Simulation summary

## ZrSeTe, two-dimensional crystal
HSE06 results
remark: doubtful
conduction band minimum below the vacuum level: 5.01 eV

## pyrite-type PdSe2, -2.4% uniaxial strain along [001]
rev-vdW-DF2 results
volume per atom: 20.0 A^3/atom
lab value: unstrained PdSe2 (Pbca): volume = 21.20 Å³/atom (diffraction)

## zincblende ZnSe, at 3 GPa
GW (G0W0 from PBE) results
calculated E_gap: 2.33 eV
lab value: ZnSe (F-43m) at ambient pressure: band gap = 2.6 eV (0 K)

## ZrHfSi2 (P21/m, #11)
PBE results
shortest Zr nearest-neighbour distance: 2.727 Å
maximum first-shell bond length around zirconium: 2.913 Å

## HfSSe (C2/m), +2.4% shear strain between [010] and [100]
PBE+D3(BJ) results
orientationally averaged effective hole mass (harmonic average): 0.287 mₑ
elastic strain energy: 0.711 meV atom⁻¹
σ_shear: 0.431 GPa

## Mo2Fe (Fmmm), +3% uniaxial strain along [001]
r2SCAN results
average DOS within approximately ±0.2 eV of the Fermi level: 0.626 states/eV per atom
mean magnitude of the group velocity on the Fermi surface: 5.655 10⁵ m/s
DOS spin polarization near E_F: 18.33 %
largest local magnetic moment (spin contribution): 2.686 μB

## NiRu (R-3m, #166)
PBEsol results
ρλ figure of merit for basal-plane transport: 4.444 10⁻¹⁶ Ω m²
c-axis resistivity–mean free path product: 4.996 10⁻¹⁶ Ω m²

## AlNi6Pt (P4/mmm, #123)
EAM (force field) results
bulk modulus B_0: 160 GPa

## Ta2WCN2 (Pm)
MACE-MPA-0 (machine-learned potential) results
remark: doubtful: it relaxed to a cell whose proportions differ from the given one's by over 8%
bulk modulus B_0: 273 GPa

## TiZrO4 (P21/m, #11)
SCAN results
orientationally averaged effective hole mass (harmonic average): 2.056 mₑ

## LiNaClBr (R3m, #160), at 1.5 GPa
optB88-vdW results
volume per atom: 20.5 A^3/atom

## MoWSeSTe2 (P3m1, #156), -1.6% uniaxial strain along [11-20]
HSE06 results
calculated E_gap: 0.98 eV

## GaInAg2Te4 (I-4, #82)
PBEsol results
shear modulus (VRH average): 16.17 GPa
polycrystalline Young's modulus (Hill): 43.50 GPa
elastic tensor component C11: 60.62 GPa
elastic tensor component C12: 39.98 GPa
elastic tensor component C13: 40.14 GPa

## HfZr3S8 (P-42m), at 6 GPa
HSE06@PBE results
calculated E_gap: 2.02 eV

## CdGeSb2Se5 (P3m1, #156)
HSE06@PBE results
remark: doubtful: the step to a band edge, which was taken from another method's bands, may not hold here
calculated E_gap: 0.51 eV

## Al4PAs3 (Pmm2, #25), +2.25% biaxial strain in the (001) plane, other dimensions held
HSE06@PBE results
calculated E_gap: 2.04 eV

## ZnSnO3 (R32), at 15 GPa
PBE0@PBE results
calculated E_gap: 4.19 eV
lab value: ZnSnO3 (R-3) at ambient pressure: optical gap = 3.7 eV (at an unstated temperature, by optical absorption)

## Au3CuSn4 (P2/m), +1.5% uniaxial strain along [001]
r2SCAN results
volume per atom: 22.0 A^3/atom

## MoTa5C3N3 (P3m1, #156), -2% uniaxial strain along [11-20]
PBEsol results
mean lateral strain ε_lat: 0.484 %

## AlFeBi2O6 (R3, #146)
PBEsol results
lowest zone-center optical phonon frequency (negative if imaginary): 87.33 cm-1

## Ni4TiSiO8 (F-43m)
rigid-ion Morse (force field) results
lowest zone-center optical phonon frequency (negative if imaginary): 150.6 cm-1

## Fe2CoPt5 (P4/mmm), on the lattice of Fe2CoNi5
r2SCAN+rVV10 results
average DOS within approximately ±0.2 eV of the Fermi level: 0.648 states/eV per atom
DOS spin polarization near E_F: -20.62 %
largest local magnetic moment (spin contribution): 2.868 μB

## ScSnSe2I (I-4m2)
PBE results
elastic tensor component C13: 25.43 GPa
elastic tensor component C33: 68.85 GPa
elastic tensor component C44: 7.60 GPa
Poisson's ratio (Voigt–Reuss–Hill average): 0.359
aggregate compressional wave velocity V_P: 3.464 km/s
transverse sound velocity v_t of the polycrystalline aggregate: 1.626 km/s

## YPrO2F2 (R3m, #160)
SevenNet-0 (machine-learned potential) results
shear modulus (VRH average): 54.04 GPa
polycrystalline Young's modulus (Hill): 140.5 GPa
elastic tensor component C11: 193.8 GPa
elastic tensor component C12: 88.62 GPa
elastic tensor component C13: 80.12 GPa
elastic tensor component C33: 172.1 GPa

## NiBNP (P-6m2, #187), +2.4% biaxial strain in the (0001) plane, other dimensions held
LDA results
average DOS within approximately ±0.2 eV of the Fermi level: 0.562 states/eV per atom
elastic strain energy: 28.39 meV atom⁻¹
average in-plane stress (tensile positive): 14.10 GPa

## NbTaCN (P3m1, #156)
PBE results
E_f: -0.73 eV per atom

## Zn7Nb6 (R-3m, #166)
LDA results
average DOS within approximately ±0.4 eV of the Fermi level: 0.640 states/eV per atom

## AlAs (Pa-3, #205)
PBEsol results
theoretical density: 4.039 g/cm³
mean nearest-neighbor separation: 2.428 Å
a: 6.946 Å
mean bond length between the As site and its 4 nearest neighbours: 2.485 Å
lab value: AlAs (F-43m): density = 3.79 g/cm³ (298 K)

## Si2GeSn (Pm, #6), +4.5% biaxial strain in the (010) plane, other dimensions held
r2SCAN results
remark: without LO-TO splitting
highest-frequency Γ mode without LO–TO splitting: 404 cm-1

## LaSnSbTe4, two-dimensional crystal
revTPSS results
remark: doubtful
conduction band minimum below the vacuum level: 5.43 eV

## VWS2Se2 (P3m1), on the lattice of TaWS2Se2
PBE+D3(BJ) results
average DOS within approximately ±0.2 eV of the Fermi level: 0.266 states/eV per atom
DOS spin polarization near E_F: -49.41 %
largest local magnetic moment (spin contribution): 0.785 μB

## Cr3InO4Cl4, two-dimensional crystal, +1.5% biaxial strain in its plane
PBEsol results
orientationally averaged effective hole mass (harmonic average): 0.893 mₑ
largest local magnetic moment (spin contribution): 2.868 μB
elastic strain energy: 4.262 meV atom⁻¹
mean normal membrane stress (tension positive): 2.272 N/m